Simulation summary

When intermetallic PtAg₃ in Pm3̄m, #221 is calculated with EAM (force field), the average volume per atom is 15.9 Å³ per atom.
When the barium calcium bismuth oxide Ba₂CaBiO₆ in R3̄, #148 is calculated with MACE-MPA-0 (machine-learned potential), the average volume per atom is 17.1 Å³ per atom.
When intermetallic Sr₂In₃ in Fdd2, #43 is calculated with DFT-PBEsol, the average volume per atom is 30.8 Å³ per atom.
When intermetallic Hf₃ZrCr₂Mn₆ in R3m, #160 is calculated with DFT-PBEsol, the average volume per atom is 13.9 Å³ per atom.
We ran DFT-HSE06 on intermetallic Ni₅PdAgBi in Amm2, #38 (remark: doubtful: the cell isn't fully relaxed) and found that its average volume per atom is 14.2 Å³ per atom.
We ran DFT-r2SCAN on intermetallic WMoCr in P4/nmm, #129 and found that its average volume per atom is 14.4 Å³ per atom.
When Sn₂GeTe₂Se₂ in C2/m, #12 is calculated with DFT-HSE06, the average volume per atom is 28.0 Å³ per atom.
When intermetallic YScCu in I4mm, #107 is calculated with DFT-PBEsol, the average volume per atom is 21.5 Å³ per atom.
When the titanium zinc nitride Ti₂ZnN in Cmcm, #63 is calculated with PET-OMat-S (machine-learned potential), the average volume per atom is 12.8 Å³ per atom.
When dirubidium chromium tetrachloride in I4/mmm, #139 is calculated with SevenNet-0 (machine-learned potential), the average volume per atom is 29.6 Å³ per atom. Experiment gives it a volume of 29.78 Å³/atom (diffraction).
We ran DFT-PBEsol on cubic titanium disulphide in Fd3̄m, #227 and found that its average volume per atom is 18.5 Å³ per atom. In experiments on TiS2 (C2/m), the volume is 39.12 Å³/atom (diffraction).
When Y₂CoNi₃Si₂Ge₂ in I2₁2₁2₁, #24 is calculated with PET-OMat-S (machine-learned potential), the average volume per atom is 15.4 Å³ per atom.
When Cu₂In₂Te₃S in C2, #5 is calculated with optPBE-vdW, the average volume per atom is 29.1 Å³ per atom.
When PdPtIn2F12 in C2/m is calculated with r2SCAN+D3(BJ), the average volume per atom is 13.8 Å³ per atom.
We ran r2SCAN+D3(BJ)-ATM on Ga₆NP₄As in R3, #146 and found that its average volume per atom is 18.6 Å³ per atom.
We ran DFT-PBEsol on the calcium platinum palladium phosphide Ca₂Pt₂Pd₂P₃ in I4̄m2, #119 and found that its average volume per atom is 17.5 Å³ per atom.
When GaAl₄As₂Sb₃ in Cm, #8 is calculated with DFT (LDA), the average volume per atom is 25.8 Å³ per atom.
When potassium auride in Pm3̄m, #221 is calculated with PET-OMAD-S+D3(BJ) (machine-learned potential), the average volume per atom is 26.2 Å³ per atom.
We ran SOGGA on Zr₄Cu₄Si₃GeAs₄ in I4̄2m, #121 and found that its average volume per atom is 15.7 Å³ per atom.
We ran r2SCAN+rVV10+SOC on the lanthanum lead iodide La₂PbI₂ in R3̄m, #166 and found that its average volume per atom is 40.3 Å³ per atom.
When intermetallic NiCu₂Al in I4/mmm, #139 is calculated with DFT-r2SCAN, the average volume per atom is 11.7 Å³ per atom.
We ran DFT-r2SCAN on intermetallic IrCoAl₂ in P4/mmm, #123 (remark: doubtful) and found that its average volume per atom is 12.5 Å³ per atom.
We ran DFT (LDA) on intermetallic InNiBi in F4̄3m, #216 and found that its average volume per atom is 20.8 Å³ per atom.
When La4Y4Bi3Sb in I4mm is calculated with SevenNet-l3i5 (machine-learned potential), the average volume per atom is 32.1 Å³ per atom.